Q: What does PET-OMat-S (machine-learned potential) give for Cu2NiIr (P4mm)?
A: The elastic constant C44 is 109.7 GPa, the Poisson's ratio (Hill average) is 0.314, the longitudinal speed of sound in a polycrystal is 4.806 km/s, the transverse speed of sound in a polycrystal is 2.504 km/s and the elastic Debye temperature is 360.9 K.

Q: What does PET-MAD-S 1.6 (machine-learned potential) give for Na4Cl3Br (Pm-3m)?
A: The volume is 23.1 Å³/atom.

Task: estimate the r2SCAN result for BaGe2Te3 (P-3m1).
Answer: lowest optical phonon at the zone centre (negative if imaginary) -74.24 cm⁻¹

Task: estimate the PBEsol+U+SOC result for GdHBr2 (P63/mmc).
Answer: mean electron effective mass 0.97 m_e

Q: What does LDA give for Zn3MgSe4 (P-43m)?
A: The lowest optical phonon at the zone centre (negative if imaginary) is 67.98 cm⁻¹, the mean electronic relative permittivity is 6.740, the long-wavelength refractive index (mean over directions) is 2.596 and the birefringence (extraordinary less ordinary index) is 0.000.

Task: estimate the MACE-MPA-0 (machine-learned potential) result for GaIn3P3Sb (R3m).
Answer: formation energy -0.22 eV/atom

Q: What does r2SCAN give for NiIrSr2O6 (Fm-3m)?
A: The highest zone-centre vibration of the computed cell is 771.8 cm⁻¹ and the largest spin moment on one atom is 1.781 μB.

Task: estimate the LDA result for Sc2SSe2 (Immm) (under 1 GPa).
Answer: volume 21.0 Å³/atom

Q: What does HSE06 give for HgCdSe2 (Cm)?
A: The calculated smallest direct gap is 0.680 eV.

Q: What does HSE06 give for Heusler YAu2In (Fm-3m)?
A: The density of states within about 0.2 eV of the Fermi level is 0.342 states/eV per atom and the mean Fermi velocity is 9.610 10⁵ m/s.

Task: estimate the r2SCAN result for In2Ag4CaSr5 (C2/m).
Answer: density 5.248 g/cm³, mean distance to the nearest neighbour 3.286 Å, lattice constant a 11.13 Å, lattice constant b 7.720 Å, lattice constant c 8.844 Å and β of the conventional cell 108.4 °

Task: estimate the PBEsol result for In3N2P (P3m1) (uniaxial strain ε = +3% along [11-20]).
Answer: lowest optical phonon at the zone centre (negative if imaginary) 33.82 cm⁻¹

Q: What does r2SCAN+D3(BJ) give for RbKLi2Se2 (P4mm)?
A: The lowest optical phonon at the zone centre (negative if imaginary) is 79.89 cm⁻¹, the mean electronic relative permittivity is 3.760, the long-wavelength refractive index (mean over directions) is 1.939 and the birefringence (extraordinary less ordinary index) is -0.043.

Task: estimate the HSE06 result for CdCsP (P4/nmm).
Answer: calculated band gap 1.13 eV

Q: What does OFR2 give for yttrium monocarbide (YC) (R-3m) (cell parameters taken from YB)?
A: The density of states within about 0.2 eV of the Fermi level is 0.496 states/eV per atom and the mean Fermi velocity is 4.196 10⁵ m/s.

Task: estimate the HSE06 result for Zn2Ge2P2SbAs (P1) ((001) plane strained biaxially by +1.6%).
Answer: lowest optical phonon at the zone centre (negative if imaginary) 76.46 cm⁻¹

Q: What does r2SCAN give for Zn4HgS4Te (R3m)?
A: The volume is 22.5 Å³/atom.

Task: estimate the HSE06 result for Ga2Ag2S3Te (C2).
Answer: lattice constant a 12.18 Å, lattice constant b 5.832 Å, lattice constant c 6.050 Å, density 5.047 g/cm³, mean distance to the nearest neighbour 2.404 Å and β of the conventional cell 117.6 °

Q: What does rSCAN give for Ba2AlTaO6 (Fm-3m) (at 5 GPa)?
A: The volume is 12.3 Å³/atom.

Q: What does r2SCAN give for Sn5SSe4 (C2/m) (cell parameters taken from Pb5SSe4)?
A: The mean distance to the nearest neighbour is 3.032 Å and the mean distance from the Sn site to its 6 nearest neighbours is 3.069 Å.

Q: What does PET-MAD-S 1.6 (machine-learned potential) give for ThCaF6 (Fm-3m) (remark: without LO-TO splitting)?
A: The highest zone-center phonon frequency is 583 cm-1.

Q: What does PET-MAD-S 1.6+D3(BJ) (machine-learned potential) give for Bi2Ca2Ba (P-3m1)?
A: The elastic constant C44 is 24.02 GPa, the Poisson's ratio (Hill average) is 0.231, the longitudinal speed of sound in a polycrystal is 3.142 km/s, the transverse speed of sound in a polycrystal is 1.859 km/s and the elastic Debye temperature is 179.0 K.

Q: What does PBEsol+D3(BJ) give for PbCd2STe2 (P3m1)?
A: The volume is 32.8 Å³/atom.

Q: What does PBEsol give for Ag3TaSe4 (P-43m)?
A: The volume is 28.5 Å³/atom.

Task: estimate the LDA result for InAuGe (F-43m).
Answer: density of states within about 0.2 eV of the Fermi level 0.354 states/eV per atom and mean Fermi velocity 9.254 10⁵ m/s

Q: What does r2SCAN give for Ag2AuIn (P4/mmm)?
A: The formation energy is -0.11 eV/atom.

Q: What does PBEsol give for NiZnP (F-43m)?
A: The phonon-limited resistivity at 300 K is 16.2 μΩ cm.

Q: What does r2SCAN+SOC give for AuYSSe (Cmm2)?
A: The mean electron effective mass is 0.26 m_e.

Q: What does PBEsol give for scrutinyite (lead(IV) oxide) (uniaxial strain ε = -1% along [100])?
A: The volume is 13.7 Å³/atom.
In experiments on unstrained PbO2 (Pbcn), the volume is 13.49 Å³/atom (diffraction).

Q: What does RPA@r2SCAN give for CuAuSb (F-43m)?
A: The formation energy is 0.05 eV/atom.

Q: What does optB88-vdW give for W3HfTa2 (Cmmm)?
A: The calculated band gap is 0.00 eV.

Q: What does MACE-MPA-0 (machine-learned potential) give for LuAcTe3 (Cmcm)?
A: The volume is 34.6 Å³/atom.